{"formula": "LiNi2P2", "sg": "No. 139", "case": "+4.5% equibiaxial strain in (001)", "xc": "PBEsol", "cell volume per atom [A^3/atom]": 13.3, "experimental value": "unstrained LiNi2P2 (I4/mmm): volume = 13.04 Å³/atom (diffraction)"}
{"formula": "CdZn3S4", "sg": "No. 156", "xc": "r2SCAN", "cell volume per atom [A^3/atom]": 20.9}
{"formula": "In2AlBAs4", "sg": "No. 38", "xc": "r2SCAN", "cell volume per atom [A^3/atom]": 23.0}
{"formula": "FeRu2Al", "sg": "No. 166", "xc": "HSE06", "cell volume per atom [A^3/atom]": 13.1}
{"formula": "LiHgBr3", "sg": "C2/m", "xc": "HSE06+D3(BJ)", "cell volume per atom [A^3/atom]": 27.8}
{"formula": "SrCu2O2", "sg": "I41/amd", "case": "+0.5% biaxial strain in the (001) plane", "xc": "r2SCAN", "cell volume per atom [A^3/atom]": 14.7}
{"formula": "chalcopyrite AgAlSe2", "case": "under uniaxial strain of -1% in the [100] direction", "xc": "PBEsol", "cell volume per atom [A^3/atom]": 24.0, "experimental value": "unstrained AgAlSe2 (I-42d): volume = 23.83 Å³/atom (diffraction)"}
{"formula": "GeSe2O6", "sg": "No. 14", "case": "-1% equibiaxial strain in (100)", "xc": "MACE-MPA-0+D3(BJ) (machine-learned potential)", "remark": "doubtful: it relaxed to a cell whose proportions differ from the given one's by over 8%", "cell volume per atom [A^3/atom]": 13.8}
{"formula": "LaY2Sn", "sg": "P4/mmm", "xc": "LDA", "cell volume per atom [A^3/atom]": 27.7}
{"formula": "ZrTiZn4", "sg": "Pmmm", "xc": "SevenNet-l3i5 (machine-learned potential)", "cell volume per atom [A^3/atom]": 16.4}
{"formula": "SrCoAl6", "sg": "No. 123", "xc": "HSE06", "cell volume per atom [A^3/atom]": 18.8}
{"formula": "HfPtPdAg", "sg": "I-4m2", "xc": "PET-OMAD-S (machine-learned potential)", "cell volume per atom [A^3/atom]": 16.2}
{"formula": "LaBiO2Se", "sg": "No. 11", "case": "under uniaxial strain of -3% in the [001] direction", "xc": "MACE-MPA-0 (machine-learned potential)", "cell volume per atom [A^3/atom]": 21.2}
{"formula": "bcc V", "xc": "r2SCAN+rVV10", "cell volume per atom [A^3/atom]": 13.2, "experimental value": "volume = 13.88 Å³/atom (diffraction)"}
{"formula": "CdBeZn2S4", "sg": "P3m1", "xc": "r2SCAN+D3(BJ)", "cell volume per atom [A^3/atom]": 19.2}
{"formula": "ZnNi", "sg": "No. 166", "xc": "optB86b-vdW", "cell volume per atom [A^3/atom]": 12.6, "experimental value": "ZnNi (Pm-3m): volume = 12.30 Å³/atom (diffraction)"}
{"formula": "LaCuAl2Ga", "sg": "No. 107", "case": "+3% equibiaxial strain in (001)", "xc": "rMS-RPBEl", "cell volume per atom [A^3/atom]": 20.0}
{"formula": "SrMgAu2Si2", "sg": "No. 164", "xc": "PBEsol", "cell volume per atom [A^3/atom]": 19.8}
{"formula": "Ce3CoSn", "sg": "No. 221", "xc": "mBEEF", "remark": "doubtful", "cell volume per atom [A^3/atom]": 26.6}
{"formula": "Na2TiTeO6", "sg": "No. 146", "case": "-1.6% equibiaxial strain in (0001)", "xc": "PBEsol", "cell volume per atom [A^3/atom]": 12.2}
{"formula": "ZrIr2Ga", "sg": "I4/mmm", "xc": "OFR2", "cell volume per atom [A^3/atom]": 15.6}
{"formula": "In4Al2PN5", "sg": "No. 156", "xc": "PBEsol", "cell volume per atom [A^3/atom]": 15.1}
{"formula": "In4HgSeTe2", "sg": "No. 10", "case": "at a pressure of 2 GPa", "xc": "PET-MAD-S 1.6 (machine-learned potential)", "cell volume per atom [A^3/atom]": 26.9}
{"formula": "Sr2CoAuC", "sg": "P4/mmm", "xc": "HSE06", "cell volume per atom [A^3/atom]": 21.7}
{"formula": "TaV2MoO6", "sg": "No. 146", "xc": "vdW-DF-cx", "remark": "doubtful: it relaxed to a cell whose proportions differ from the given one's by over 8%", "cell volume per atom [A^3/atom]": 10.5}
{"formula": "Mg2Cd3S3Se2", "sg": "No. 160", "case": "+1.5% equibiaxial strain in (0001)", "xc": "optB88-vdW", "cell volume per atom [A^3/atom]": 26.5}
{"formula": "Cs2AlH5", "sg": "No. 123", "xc": "r2SCAN", "cell volume per atom [A^3/atom]": 19.9}
{"formula": "CaSn", "sg": "No. 63", "xc": "LDA", "cell volume per atom [A^3/atom]": 28.1}
{"formula": "tetragonal YSi2", "case": "under uniaxial strain of +3% in the [100] direction", "xc": "r2SCAN+D3(BJ)-ATM+SOC", "cell volume per atom [A^3/atom]": 19.0, "experimental value": "unstrained YSi2 (P6/mmm): volume = 17.71 Å³/atom (diffraction)"}
{"formula": "K2CdThTe4", "sg": "No. 10", "xc": "r2SCAN", "cell volume per atom [A^3/atom]": 36.6}
{"formula": "CaMgAg2Zn", "sg": "No. 22", "xc": "r2SCAN+D3(BJ)-ATM+SOC", "cell volume per atom [A^3/atom]": 21.1}
{"formula": "NaCdIrH6", "sg": "No. 216", "xc": "N12", "cell volume per atom [A^3/atom]": 9.1}